First-principles data

[PBEsol] bcc Ta: DOS within ~0.4 eV of E_F = 1.309 states/eV per atom
[PBEsol+D3(BJ)] MgCdCl₄ (C2/m, No. 12), two-dimensional crystal, 2-layer: ionization potential (IP) = 7.97 eV
[r2SCAN] NiAs-type CrSb, (112̄0) facet, t_film = 8.0 Å: DOS within ~0.4 eV of E_F = 0.495 states/eV per atom, degree of spin polarisation around E_F = 45.98 %, largest local spin magnetic moment μ_spin = 3.627 μ_B
[r2SCAN+rVV10] Sb₄Se₃S₃ (P2/m, No. 10), two-dimensional crystal, 1 monolayer: calculated minimum direct band gap = 1.045 eV [lab value: Sb4Se3S3 (alloy, Pnma): band gap = 1.33 eV (nanostructure, optical absorption)]
[PET-OMAD-S (machine-learned potential)] PtIrW₂ (Pmm2, No. 25), neutral Pt-on-W antisite (site 2 of 2), 32-atom simulation cell, with respect to the elemental phases: energy of formation = 0.23 eV
[PW91] NiPd (R3̄m, No. 166), (101̄0) facet, t_film = 3.8 Å: net magnetization = 0.57 Bohr magnetons per atom
[PBEsol] Zr₂CSi (Pmc2₁, No. 26), neutral C-on-Si antisite, 32-site supercell: DOS within ~0.4 eV of E_F = 0.323 states/eV per atom
[r2SCANh] rutile TiO₂ (P4₂/mnm, No. 136): calculated minimum direct band gap = 3.074 eV [lab value: smallest direct gap = 3.2 eV (rutile)]
[r2SCAN+rVV10] AlNb (Cmmm, No. 65), (010) facet, t_film = 6.4 Å (remark: doubtful: it includes the strain energy of another functional's geometry): surface energy per unit area = 2.07 J/m^2
[r2SCAN] ZrTiSi4 (F222), (110) surface, 4.2 Å film (remark: doubtful: it includes the strain energy of another functional's geometry): surface energy per unit area = 1.78 J/m^2
[PBEsol] MgCdZn2O4 (I-42m): bulk modulus = 128 GPa
[PBE+D3(BJ)] Bi₂Te₃ (R3̄m, No. 166), two-dimensional crystal, 2-layer: calculated minimum direct band gap = 0.586 eV [lab value: bulk Bi2Te3 (R-3m): smallest direct gap = 0.18 eV]